Calculations on cubic InCu2Ca (Fm-3m, #225) with DFT (PBEsol) yield a volume of 17.9 Å³ per atom.
With DFT-LDA, we obtain for orthorhombic dicyanogen (Pbca, #61) a volume of 14.5 Å³ per atom.
With r2SCAN meta-GGA, we obtain for HfZr2TiN4 (Pmmm) a volume of 11.4 Å³ per atom.
Calculations on monoclinic PdCsCl3 (C2/m, #12) with DFT-LDA yield a volume of 28.8 Å³ per atom.
Calculations on orthorhombic MoScN3 (Cmcm, #63) with DFT (PBEsol) yield a volume of 11.9 Å³ per atom.
With r2SCAN meta-GGA, we obtain for half-Heusler RuTaSb (uniaxial strain ∥ [001]: +1.2%) a volume of 19.5 Å³ per atom.
Calculations on Zr2Sn2PtS10 (P-3m1) with HSE06+D3(BJ) yield a volume of 20.7 Å³ per atom.
With PET-OMAD-S (machine-learned potential), we obtain for Mo3TiC2Sn2 (P3m1) a volume of 14.4 Å³ per atom.
Calculations on orthorhombic ordered Mg0.5Cd0.5S0.5Te0.5 (Pmm2, #25) with r2SCAN meta-GGA yield a volume of 28.8 Å³ per atom.
Calculations on TaNi (P4/nmm) (-0.75% biaxial strain in the (001) plane) with DFT-LDA yield a volume of 13.7 Å³ per atom.
With PET-MAD-S 1.6 (machine-learned potential), we obtain for triclinic Hg5CdS2Se4 (P1, #1) (+1% equibiaxial strain in (001)) a volume of 28.7 Å³ per atom.
Calculations on tetragonal HfCs2Cl4Br2 (I4/mmm, #139) with DFT-LDA yield a volume of 29.2 Å³ per atom.
Calculations on trigonal Sn5Ge4Si3 (P3m1, #156) with DFT-LDA yield a volume of 26.3 Å³ per atom.
Calculations on rhombohedral YAg2CsCl6 (R-3, #148) with SevenNet-l3i5 (machine-learned potential) yield a volume of 35.4 Å³ per atom.
Calculations on monoclinic CdSnPb2Se4 (Pm, #6) with DFT (PBEsol) yield a volume of 30.3 Å³ per atom.
With DFT (PBEsol), we obtain for hexagonal Au2C (P63/mmc, #194) a volume of 14.1 Å³ per atom.
Calculations on tetragonal GaCuPt2 (P4/mmm, #123) with HISS yield a volume of 13.9 Å³ per atom.
With optB88-vdW, we obtain for orthorhombic SnAgSb (Ima2, #46) a volume of 26.0 Å³ per atom.
With HSE06 hybrid DFT, we obtain for SnSiO4 (I-4) (+3% biaxial strain in the (001) plane) a volume of 19.1 Å³ per atom.
Calculations on tetragonal Ti4ScHf3As4 (I4mm, #107) with DFT (PBEsol) yield a volume of 16.9 Å³ per atom.
With r2SCAN+D3(BJ)-ATM, we obtain for LiAgSc2S4 (I-4) a volume of 23.1 Å³ per atom.
With vdW-DF2, we obtain for orthorhombic silver(III) oxide (Fdd2, #43) (uniaxial strain ∥ [001]: +1.5%) a volume of 14.1 Å³ per atom. As measured, unstrained Ag2O3 (Fdd2) has a volume of 12.36 Å³/atom (diffraction).
With PET-MAD-S 1.6 (machine-learned potential), we obtain for Fr2NbSeCl5 (I4mm) (+3% uniaxial strain along [001]) a volume of 32.2 Å³ per atom.
Calculations on tetragonal Ir2MoMg (P4/mmm, #123) with DFT-LDA yield a volume of 14.4 Å³ per atom.
Calculations on trigonal AuGeP (P3m1, #156) with r2SCAN meta-GGA yield a volume of 17.6 Å³ per atom.
Calculations on monoclinic Pt3NiLa4Si4 (C2, #5) (pressure: 1 GPa) with MACE-MPA-0 (machine-learned potential) yield a volume of 21.8 Å³ per atom.
Calculations on BaIBr (Pnma) with MS0 yield a volume of 38.5 Å³ per atom.
With rVV10, we obtain for SnGeBi2Te5 (R3m) (+1.6% uniaxial strain along [1-100]) a volume of 34.9 Å³ per atom.
With PET-OMat-S (machine-learned potential), we obtain for tetragonal Rh4W (I4/m, #87) a volume of 14.4 Å³ per atom.
With OFR2, we obtain for cubic Sc3Sb (Pm-3n, #223) a volume of 22.4 Å³ per atom.
With HSE06 hybrid DFT, we obtain for Hf2Ti3Mn (R-3m) a volume of 17.4 Å³ per atom.
Calculations on WTiO4 (Imm2) with HSE06 hybrid DFT yield a volume of 15.7 Å³ per atom.